Calculated properties

formula & space group & theory & finite-temperature volume V at 300 K (DFT-PBEsol, vibrations included) [A^3/atom] & expt. \\
\hline
ReRu & Pmma & PBEsol, at 300 K with vibrations & 13.97 & - \\
RuPdPt7Pb & I4/mmm & PBEsol, at 300 K with vibrations & 15.64 & - \\
fergusonite lutetium orthotantalate & C2/c & PBEsol, at 300 K with vibrations & 11.82 & LuTaO4 (P2/c): volume 11.92 Å³/atom (diffraction) \\
Li$_4$B$_3$N$_3$Se$_2$ & R32 & PBEsol, at 300 K with vibrations & 13.95 & - \\
wurtzite beryllia & P6$_3$mc & PBEsol, at 300 K with vibrations & 6.98 & volume 6.90 Å³/atom (diffraction) \\
TbAgO$_2$ & R-3m & PBEsol, at 300 K with vibrations & 16.54 & - \\
Y$_2$ZrO$_5$ & P2$_1$/m & PBEsol, at 300 K with vibrations & 13.71 & - \\
Cs$_2$NaIrF$_6$ & Fm-3m & PBEsol, at 300 K with vibrations & 17.11 & - \\
orthorhombic TiNiSi & Pnma & PBEsol, at 300 K with vibrations & 12.92 & volume 13.19 Å³/atom (diffraction) \\
TlAl2AsO6 & P312 & PBEsol, at 300 K with vibrations & 14.08 & - \\
KRh$_2$GeP & Pnma & PBEsol, at 300 K with vibrations & 20.74 & - \\
CaLu$_2$O$_4$ & Fd-3m & PBEsol, at 300 K with vibrations & 14.88 & CaLu2O4 (Pnma): volume 13.29 Å³/atom (diffraction) \\
Li4Br3Cl & I-42m & PBEsol, at 300 K with vibrations & 23.95 & - \\
CaPt$_3$O$_6$ & Cmmm & PBEsol, at 300 K with vibrations & 11.87 & - \\
Cs$_2$NbPb$_2$Sn$_3$ & Cmcm & PBEsol, at 300 K with vibrations & 43.50 & - \\
SrHf(BO$_3$)$_2$ & R-3 & PBEsol, at 300 K with vibrations & 12.14 & - \\
thallium tantalum selenide & I-43m & PBEsol, at 300 K with vibrations & 30.52 & - \\
Ba$_2$SrWO$_6$ & C2/m & PBEsol, at 300 K with vibrations & 15.68 & - \\
NaAgTe & P4/nmm & PBEsol, at 300 K with vibrations & 25.58 & - \\
Ta$_3$Os & Pm-3n & PBEsol, at 300 K with vibrations & 16.80 & - \\
U$_3$Zr$_2$Ir$_{15}$ & P4/mmm & PBEsol, at 300 K with vibrations & 15.79 & - \\
PrAcI$_6$ & P-6 & PBEsol, at 300 K with vibrations & 39.66 & - \\
Sc$_2$NiPt & Fm-3m & PBEsol, at 300 K with vibrations & 16.56 & - \\
Hf2NbB4N & P63/mmc & PBEsol, at 300 K with vibrations & 10.01 & - \\
clinocervantite (antimony(III,V) oxide) & - & PBEsol, at 300 K with vibrations & 12.98 & volume 12.66 Å³/atom (diffraction) \\
YbU$_2$ON$_2$ & I4/mmm & PBEsol, at 300 K with vibrations & 13.73 & - \\
LuY2O4Br & Cmcm & PBEsol, at 300 K with vibrations & 16.71 & - \\
Rb$_2$Pt$_3$Se$_4$ & Fmmm & PBEsol, at 300 K with vibrations & 27.61 & - \\
U$_2$Mo$_3$Si$_4$ & P2$_1$/c & PBEsol, at 300 K with vibrations & 16.32 & - \\
SrSnSiO$_5$ & C2/c & PBEsol, at 300 K with vibrations & 13.02 & - \\
Cu$_2$Mg$_2$Se$_2$S & R3m & PBEsol, at 300 K with vibrations & 17.68 & - \\
PaPbSb & P4/nmm & PBEsol, at 300 K with vibrations & 27.41 & - \\